B20 PtAl (P2$_{1}$3, no. 198), Ag replacing Pt, 1-in-16 replacement / PET-OMat-S (machine-learned potential) / substitution energy E$_{sub}$ 1.7 eV
cubic CePt$_{3}$B (Pm$\bar{3}$m, no. 221) / DFT-PBEsol / calculated electronic band gap 0.0 eV; vs experiment: CePt3B (P4mm): band gap = 0 eV (a metal, no gap)
scheelite-type zirconium orthosilicate, Mg replacing Zr, 1-in-8 replacement / hybrid DFT (HSE06) / calculated largest eigenvalue gap in the neighborhood of the Fermi level 5.150 eV / calculated ε(lowest unoccupied) − ε(highest occupied) 0.016 eV / net μ$_{spin}$ per cell 2 μB / maximum local spin moment 0.262 μB; vs experiment: undoped ZrSiO4 (I41/amd): band gap = 7.1 eV (estimate from synchrotron-excited luminescence spectra)
rhombohedral YAgOSe(11$\bar{2}$0) surface (R$\bar{3}$m, no. 166), d$_{slab}$ = 7.9 Å / DFT (LDA) / electron affinity 4.1 eV
trigonal In$_{8}$P$_{4}$As$_{3}$Sb (P3m1, no. 156), Se replacing As (site 3 of 3), 1-in-9 replacement / DFT (r2SCAN) / unit cell dimension a 4.294 Å / c-axis lattice parameter 28.12 Å / doped-site bond distance d$_{avg}$, averaged over the 4 nearest neighbours 2.750 Å / volume change per atom 0.644 %
tetragonal Ni$_{3}$PdSi$_{4}$ (I4mm, no. 107) / DFT-PBEsol (remark: doubtful: the cell and its end members may not have kept one structure) / alloy formation enthalpy from the Pmmn parent compounds NiSi and PdSi 35.02 meV/atom
tetragonal Mg$_{2}$CdZnO$_{4}$ (I$\bar{4}$2m, no. 121) / DFT (LDA) / hole effective mass (harmonic mean over directions) 0.634 mₑ
trigonal BeZn$_{3}$Te$_{4}$ (P3m1, no. 156), Al replacing Be, 1-in-4 replacement / HSEsol / calculated largest eigenvalue gap in the neighborhood of the Fermi level 1.333 eV / calculated ε(lowest unoccupied) − ε(highest occupied) 0.000 eV